DFT results

r2SCAN meta-GGA predicts that hR3-CaSi2 has a volume of 22.4 Å³ per atom. When CaSi2 (P-3m1) is measured, the volume is 22.25 Å³/atom (diffraction).
r2SCAN meta-GGA predicts that the Ni-Sn compound NiSn2 (Fm-3m, no. 225) has a volume of 20.1 Å³ per atom.
r2SCAN meta-GGA gives rhombohedral YOF a volume of 13.1 Å³ per atom. As measured, YOF (R-3m) has a volume of 13.10 Å³/atom (diffraction).
r2SCAN+rVV10 gives the mercury indium sulfide HgIn4S6 (C2/m, no. 12) a volume of 21.9 Å³ per atom.
r2SCAN meta-GGA gives the lithium titanium sulfide LiTi3S4 (P-3m1, no. 164) a volume of 15.4 Å³ per atom.
r2SCAN meta-GGA gives YHf2N (P63/mmc) a volume of 19.2 Å³ per atom.
r2SCAN+rVV10 predicts that the barium indium oxide BaIn2O4 (P21/c, no. 14) has a volume of 14.6 Å³ per atom. When it is measured, the volume is 14.68 Å³/atom (diffraction).
r2SCAN+U gives the cobalt manganese oxide Co3Mn7O11 (P21, no. 4) a volume of 12.1 Å³ per atom.
r2SCAN+rVV10 gives CsRbCdSnTe4 (P-42c, no. 112) a volume of 37.3 Å³ per atom.
r2SCAN meta-GGA predicts that the Ca-Pd compound Ca8Pd (Fm-3m, no. 225) has a volume of 39.7 Å³ per atom.
r2SCAN+rVV10 gives LuNbO3 (Amm2) a volume of 12.2 Å³ per atom.
r2SCAN+rVV10 predicts that LiMgIn3As4 (P-4m2) has a volume of 25.3 Å³ per atom.
HSE06+D3 gives SO2Cl2 (Fdd2, no. 43) a volume of 21.5 Å³ per atom.
r2SCAN meta-GGA predicts that the manganese aluminum silicide MnAlSi (P4/nmm, no. 129) has a volume of 11.9 Å³ per atom.
r2SCAN meta-GGA predicts that Y2HfN3 (C2/m) has a volume of 13.4 Å³ per atom.
r2SCAN+U predicts that Lu2BiGa3Mo2O12 (I41/acd, no. 142) has a volume of 12.3 Å³ per atom.